Computed values

Ir3MnO8 (space group R-3m)
functional: rev-vdW-DF2
calculated density: 8.970 g cm⁻³
average nearest-neighbour interatomic distance: 1.978 Å
length of lattice vector a: 6.169 Å
c: 12.80 Å
average distance from the Ir site to its 6 nearest neighbors: 2.019 Å

CaSiZn (space group P63/mmc), under biaxial strain of -2.25% in the (0001) plane, other dimensions fixed
functional: r2SCAN
theoretical Eg: 0.00 eV

Au3Ge (space group Pm-3m)
functional: LDA
ΔEf: 0.08 eV atom⁻¹

CdI2-type ytterbium(II) iodide
functional: r2SCAN+rVV10
electron band mass: 0.56 m0

GeMgTe2 (space group P4/mmm)
functional: r2SCAN
volume: 26.5 Å3/atom

AlBGa4N8Y2 (space group Amm2)
functional: LDA
remark: doubtful: it includes the strain energy of another functional's geometry
ΔEf: -0.99 eV atom⁻¹

AsLiMn (space group P4/nmm), in the unit cell of CrMnAs
functional: LDA
electronic density of states near the Fermi level (within about 0.2 eV): 0.625 states/eV per atom
spin polarization P close to the Fermi level: -40.36 %
max. atomic spin moment ms: 2.487 Bohr magnetons
magnetocrystalline anisotropy energy (positive for an easy axis): -0.203 meV atom⁻¹
magnetocrystalline anisotropy energy density (positive for an easy axis): -2.496 MJ/m³
orbital magnetic moment μL of the most magnetic species: 0.037 Bohr magnetons
observed: unstrained AsLiMn (tetragonal, antiferromagnetic, P4/nmm): ordered moment = 3.72 μB (for Mn, 1.6 K, neutron powder diffraction)

Hg4SSe2Te (space group P-4m2)
functional: HSE06
theoretical Eg: 0.00 eV